Simulation summary

At the DFT (PBEsol) level, orthorhombic Zn3Y3InMg2 [Amm2, orthorhombic] shows a ΔHf of -0.38 eV per atom.
At the DFT (PBEsol) level, hexagonal NiZrGe [P63mc, hexagonal] shows an atomic volume of 15.5 Å3/atom.
At the DFT (r2SCAN) level, tetragonal InCuNi2 [I-4m2, tetragonal] shows a ΔHf of -0.01 eV per atom.
At the hybrid DFT (HSE06) level, a neutral iron-site vacancy in tetragonal Fe2RuScC [P4/mmm, tetragonal] (30-atom host supercell) shows a density of electronic states g(E) within roughly 0.4 eV on either side of the Fermi level of 0.395 states/eV per atom, a degree of spin polarisation around EF of -24.76 %, a total spin magnetic moment of the cell of 24.72 μ_B and a highest spin magnetic moment among all atomic sites of 2.820 μ_B.
According to DFT (r2SCAN), monoclinic ThTi2O6 (thorium titanate) [C2/m, monoclinic] has an a-axis lattice constant of 9.852 Å, a lattice parameter b of 3.823 Å, a cell parameter along the c axis of 7.049 Å, a D_calc of 6.065 g/cc, an average distance from each atom to its closest neighbor of 1.937 Å and an angle β between the conventional lattice vectors a and c of 119.1 degrees. In the lab, ThTi2O6 (C2/m) shows a = 9.822, b = 3.824, c = 7.036 Å (on the paper's own axes) and a density of 6.08 g/cm³ (β, brannerite, single crystal, from lattice constants, X-ray).
At the MACE-MPA-0 (machine-learned potential) level, monoclinic CrUO4(001) surface [P21/c, monoclinic] (10.7 Å thick layer) shows a specific surface energy of 0.65 J/m2.
According to PBE0, a bismuth dopant on a hafnium site in trigonal ZrHf2Ba3O9 [P-3m1, trigonal] (1 out of 6) has a calculated electronic gap between occupied and empty levels of 2.038 eV, a total spin magnetic moment of the cell of 1 μ_B and a highest spin magnetic moment among all atomic sites of 0.194 μ_B.
At the DFT (LDA) level, Mg substituting for Sb (site 1 of 2) in hexagonal GeSb4Te7 [P-3m1] (1 in 16) (remark: doubtful: it includes the strain energy of another functional's geometry) shows an energy of substitution of -1.45 eV.
According to hybrid DFT (HSE06), hexagonal CuNi3Y2(10-10) surface [P63/mmc, hexagonal] (4.4 Å thick layer) has a vacuum work function of 3.16 eV.
At the SCAN level, tetragonal TlS [I4/mcm] (remark: doubtful: it includes the strain energy of another functional's geometry) shows a ΔHf of -0.28 eV per atom. In experiments on it, the formation enthalpy is -0.2732 eV/atom (298 K).
According to DFT (r2SCAN), orthorhombic Al4Np [Imma, orthorhombic] (remark: not the ground state) has an atomic volume of 18.9 Å3/atom.
According to MACE-MPA-0 (machine-learned potential), monoclinic Ga2Au6Ag2Sb [Cm, monoclinic] has a ΔHf of -0.07 eV per atom.
According to DFT (LDA), tetragonal Ni4Co(001) surface [I4/m, tetragonal] (3.5 Å thick layer) has a net spin moment of 0.90 μB/atom.
At the DSH level, Ni substituting for Al in delafossite AgAlO2 [R-3m] (25% Ni) shows a calculated largest energy gap near the Fermi level of 1.692 eV, a calculated electronic gap between occupied and empty levels of 0.000 eV, a total spin magnetic moment of the cell of 1 μ_B and a highest spin magnetic moment among all atomic sites of 1.599 μ_B. In the lab, undoped AgAlO2 (3-layer polytype, R-3m) shows a band gap of 3.2 eV (powder, diffuse reflectance).
According to hybrid DFT (HSE06), rhombohedral CrInO2 [R-3m, rhombohedral] has a calculated electronic gap between occupied and empty levels of 0.068 eV and a highest spin magnetic moment among all atomic sites of 2.899 μ_B.
At the r2SCAN+D4 level, Br substituting for O in BaCu2O2 [I41/amd] (1 in 12) shows an energy of substitution of 3.03 eV.
According to DFT (r2SCAN), Si substituting for P in In3GaPSb3 [R3m] (1 in 4) has an a-axis lattice constant of 4.430 Å, a cell parameter along the c axis of 44.04 Å, an average distance from the impurity site to the 4 nearest atoms of 2.601 Å and a relative change in volume per atom of 0.020 %.
According to hybrid DFT (HSE06), a sheet of WO2F2 (remark: doubtful) has a calculated largest energy gap near the Fermi level of 1.347 eV.
According to DFT (r2SCAN), a neutral Al interstitial in Ga2Al5As7 [Imm2] (28-atom cell) has a calculated electronic gap between occupied and empty levels of 0.000 eV.
According to hybrid DFT (HSE06), trigonal Sn4CuAu2Co(11-20) surface [P3m1, trigonal] (6.2 Å thick layer) has a density of electronic states g(E) within roughly 0.2 eV on either side of the Fermi level of 0.450 states/eV per atom.
At the DFT (PBEsol) level, tetragonal SnCuPd [I4/mmm, tetragonal] shows a lowest ω_opt(Γ) (< 0 if imaginary) of 79.70 cm⁻¹.
According to DFT (PBEsol), a tantalum dopant on a niobium site in trigonal Nb2ZrK3O9 [P-3m1, trigonal] (1 out of 6) (remark: doubtful: two programs disagree under PBEsol) has an energy of substitution of -0.71 eV.
At the r2SCAN+D4 level, rhombohedral AlGa3N4(11-20) surface [R3m, rhombohedral] (6.3 Å thick layer) shows a calculated energy band gap of 2.22 eV. Experimentally, AlGa3N4 (alloy, P63mc) has a band gap of 3.95 eV (film, 106 nm, 300 K, spectroscopic ellipsometry).
At the DFT (PBEsol) level, rhombohedral In3AlGe4O14 [R-3m, rhombohedral] (remark: doubtful: the cell and its end members may not have kept one structure) shows an excess enthalpy over a mechanical mixture of Fd-3m In2Ge2O7 and Fd-3m Al2Ge2O7 of -5.090 meV per atom.